Calculated properties

beta-tridymite SiO2 (P63/mmc), at 4 GPa | non-SCC DFTB (tight binding) | atomic volume 15.8 Å³/atom [expt.: SiO2 (P63/mmc) at ambient pressure: volume 15.23 Å³/atom (diffraction)]
ordered BaHf0.5Ti0.5O3 (Fm-3m) | PBE | formation energy -3.21 eV per atom